Calculated properties

At the r2SCAN level, CaMn3Pt2 (P6/mmm) shows a bulk modulus B_0 of 98 GPa.
According to r2SCAN, Mg5O3 (P4/nmm) has a net magnetic moment μ of 0.0 μ_B/atom.
At the r²SCAN+rVV10 level, Pd4Hg5Te (P-4m2) shows a ρ_calc of 12.78 g/cc, an E_hull (compound itself excluded from the hull) of 58 meV/atom, an atomization energy per atom of 2.59 eV/atom and an electronic density of states at the Fermi level N(E_F) of 0.40 per eV per atom.
At the r²SCAN+U level, NiScRhO5 (P21/c) shows an E_form of -1.8 eV/atom.
At the r2SCAN level, TaRu3B (Pm-3m) shows a modulus of rigidity of 190 GPa and an elastic modulus of 470 GPa.
According to r²SCAN+U, Cu8Os4Ta3NbO24 (R-3) has a ρ_calc of 8.84 g/cc, an E_hull (compound itself excluded from the hull) of 72 meV/atom and an electronic density of states at the Fermi level N(E_F) of 0.07 per eV per atom.
According to PBEsol, Y2Fe3RhGe4 (P-4m2) has a bulk modulus B_0 of 143 GPa.
According to r²SCAN+rVV10, CuTiTeO5 (Pmma) has a V/N of 12 Å3/atom.
At the r2SCAN level, Co2IrSn (Cmcm) (no spin) shows a ρ_calc of 13.24 g/cc, an atomization energy per atom of 4.75 eV/atom and an electronic density of states at the Fermi level N(E_F) of 0.793 per eV per atom.
At the r²SCAN+rVV10 level, Fe2CuAuP2 (P4mm) shows a V/N of 13 Å3/atom.
According to r²SCAN+rVV10, C69N4 (R3) has a modulus of rigidity of 116 GPa and an elastic modulus of 279 GPa.
At the r²SCAN+rVV10 level, Cu2Ge2Te3 (P32) shows a V/N of 26 Å3/atom.
According to r2SCAN, Sr2HgPb (P4/mmm) has a bulk modulus B_0 of 32 GPa.
At the r²SCAN+rVV10 level, MgZn2Be2Te5 (P21) shows a ρ_calc of 5.06 g/cc, an E_hull (compound itself excluded from the hull) of 26 meV/atom and an atomization energy per atom of 3.13 eV/atom.
At the r²SCAN+U level, CuZnV2O6 (C2/m) shows a V/N of 10 Å3/atom.
At the r2SCAN level, perovskite calcium iridate(1 2 1) shows a surface energy per unit area of 1.5 J/m².
At the r²SCAN+U level, LaMnRhO4 (P-1) (remark: the magnetic order is undecided) shows a net magnetic moment μ of 0.5 μ_B/atom.
According to r²SCAN+U+rVV10, BiV3O6 (C2/m) has a V/N of 13 Å3/atom.
At the r²SCAN+rVV10 level, YMg2O2(PO4) (P-1) shows a ρ_calc of 3.99 g/cc, an E_hull (compound itself excluded from the hull) of 98 meV/atom and an atomization energy per atom of 5.99 eV/atom.
At the r²SCAN+rVV10 level, Cu5InSe4 (P21) shows an E_form of -0.2 eV/atom.
At the r2SCAN level, Sc2Ir2B (Amm2) shows a V/N of 14 Å3/atom.
At the r²SCAN+rVV10 level, Rb2HgP (P63/mmc) shows a modulus of rigidity of 8 GPa and an elastic modulus of 21 GPa.
According to r2SCAN, HfZnSi2 (P42/mmc) has a ρ_calc of 8.03 g/cc, an E_hull (compound itself excluded from the hull) of 202 meV/atom, an atomization energy per atom of 4.52 eV/atom and an electronic density of states at the Fermi level N(E_F) of 0.39 per eV per atom.
According to r²SCAN+U+rVV10, anatase (titanium dioxide) (no spin) has a V/N of 11 Å3/atom. In experiments on TiO2 (I41/amd), the volume is 11.36 Å³/atom (diffraction).